Simulation summary

PET-OMat-S (machine-learned potential) run on Co1 Fe1 Mn1 Pt1 (#99), (110) surface, 4.0 Å thick film finished: surface energy per unit area = 1.90 J/m²
DFT (PBE) run on In2CTe (R3m), neutral C vacancy, 28-atom cell, from the pure elements finished: ΔE_f = -1.67 eV
DFT (PBE) run on GaAlAs2 (Cm), (010) surface, 4.0 Å film finished: electron affinity χ = 3.52 eV
DFT (r2SCAN) run on Ge3 Sn4 (#12), (001) surface, 12.3 Å thick film (remark: doubtful: it includes the strain energy of another functional's geometry) finished: surface energy per unit area = 0.20 J/m²
PW91 run on TiNbGe2Si2 (C2) (remark: doubtful: it includes the strain energy of another functional's geometry) finished: E_form = -0.41 eV atom⁻¹
HSE06@PBE run on Ge1 Si5 (#44), (010) surface, H-terminated 11.6 Å slab finished: VBM depth below vacuum = 4.92 eV
DFT (PBEsol) run on Ta5NbN6 (P-62m), (10-10) surface, 9.0 Å film finished: surface energy per unit area = 3.55 J/m²
HSE06@PBE run on α-RbAlF4 (#127) finished: computed width of the largest electronic gap close to E_F = 9.148 eV, computed HOMO-LUMO energy gap ΔE_HL = 9.148 eV
DFT (PBEsol) run on Na2CaOF2 (P4/mmm), neutral Na vacancy, 24-atom cell (remark: doubtful) finished: net spin magnetic moment per cell = 1 μ_B
DFT (PBEsol) run on SnZrTeSSe2, sheet finished: density of states within about 0.4 eV of the Fermi energy = 0.189 states/eV per atom, mean in-plane stiffness (2D Young's modulus) = 44.71 N/m
r²SCAN+D3(BJ)-ATM run on trigonal Cs3Sb2Br9 finished: E_form = -1.53 eV atom⁻¹
optB88-vdW run on half-Heusler LuPtBi (#216), (110) surface, 9.4 Å thick film finished: work function Φ = 3.87 eV
DFT (r2SCAN) run on ordered GaSb0.5P0.5 (#115) (remark: doubtful: it includes the strain energy of another functional's geometry) finished: excess enthalpy over a mechanical mixture of F-43m GaSb and F-43m GaP = 72.36 meV atom⁻¹
SevenNet-0 (machine-learned potential) run on Bi4Te2Se (R-3m) finished: lowest zone-center optical phonon frequency (negative if imaginary) = 13.86 1/cm
PET-MAD-S 1.6 (machine-learned potential) run on zinc-blende GaSb (#216) finished: cell volume per atom = 28.9 A^3/atom
DFT (LDA) run on MgPbSSe (R3m), (11-20) surface, 4.0 Å film finished: VBM depth below vacuum = 5.53 eV
PBE+D4 run on ordered Cd0.25Hg0.375Zn0.375S (#156), Au_{Zn} (site 2 of 3), 11.1% Au-doped (remark: doubtful: the moment doesn't fit the electron count, so bands are partly filled on this k-mesh) finished: net spin magnetic moment per cell = 0.597 μ_B, maximum atom-resolved spin moment = 0.149 μ_B
DFT (PBEsol) run on Cu2 Er1 Y1 (#225) finished: density of states within about 0.2 eV of the Fermi energy = 1.592 states/eV per atom, Fermi velocity averaged over the Fermi surface = 1.840 10⁵ m/s, near-E_F spin polarization = -61.51 %, maximum atom-resolved spin moment = 2.529 μ_B
PET-OMAD-S (machine-learned potential) run on Si3 Ti1 V4 (#140), (101) surface, 6.3 Å thick film finished: surface energy per unit area = 2.31 J/m²
PBE+D3(BJ) run on alpha-PbO (P4/nmm) finished: cell volume per atom = 20.3 A^3/atom [experimental value: volume 19.83 Å³/atom (295 K, diffraction)]
rVV10 run on AuCu3-type YIn3 (#221) (remark: doubtful: it includes the strain energy of another functional's geometry) finished: E_form = -0.39 eV atom⁻¹
DFT (PBEsol) run on D022 TaAl3, (100) surface, 9.7 Å thick film finished: work function Φ = 4.43 eV [experimental value: TaAl3 (phase not stated): work function 3 eV (1500 K, approximate)]
DFT (PBEsol) run on Pt1 Y1 Zn1 (#107), Cu_{Zn}, 20% Cu-doped finished: density of states within about 0.4 eV of the Fermi energy = 0.388 states/eV per atom
PBEsol+D3(BJ) run on Al1 Cd1 In1 O4 (#8), neutral V_{In}, 28-atom supercell, -1.6% in-plane biaxial strain, (11-20)-oriented in the ordered crystal's frame finished: computed width of the largest electronic gap close to E_F = 1.220 eV, computed HOMO-LUMO energy gap ΔE_HL = 0.000 eV
MACE-MPA-0 (machine-learned potential) run on ordered Cd0.5Zn0.5AlGaO4 (#44) finished: E_form = -2.25 eV atom⁻¹
DFT (PBEsol) run on Ge3Bi3SbAs2Se12, sheet (remark: doubtful) finished: electron affinity χ = 4.86 eV
DFT (PBEsol) run on AlRhCo2 (Pmmm) finished: density of states within about 0.4 eV of the Fermi energy = 1.347 states/eV per atom, near-E_F spin polarization = -29.13 %, maximum atom-resolved spin moment = 1.044 μ_B
optB88-vdW run on Pt1 S2 Se2 Sn1 (#156) finished: computed HOMO-LUMO energy gap ΔE_HL = 0.093 eV
PET-MAD-S 1.6 (machine-learned potential) run on ordered Be2Zn3Se0.5S1.5Te3 (#6) finished: arithmetic mean of the Voigt and Reuss shear moduli = 30.03 GPa, polycrystalline Young's modulus (Hill) = 76.66 GPa, highest zone-center phonon frequency of the computed cell = 604.1 1/cm, excess enthalpy over a mechanical mixture of Cm Be2Zn3Se2Te3 and Cm Be2Zn3S2Te3 = -3.492 meV atom⁻¹, Hill-averaged Poisson ratio = 0.276, longitudinal wave velocity of the polycrystalline aggregate = 4.423 km s⁻¹
MACE-MPA-0 (machine-learned potential) run on Co1 Ni1 Ru2 (#47) finished: bulk modulus B = 264 GPa
PET-OMat-S (machine-learned potential) run on bcc In, Bi_{In}, 1 out of 32 finished: substitution energy = -0.07 eV
SevenNet-l3i5 (machine-learned potential) run on Ge4 In1 La4 Sn1 (#83), neutral V_{Ge}, 30 atoms per supercell, pure elements as reference finished: ΔE_f = 1.19 eV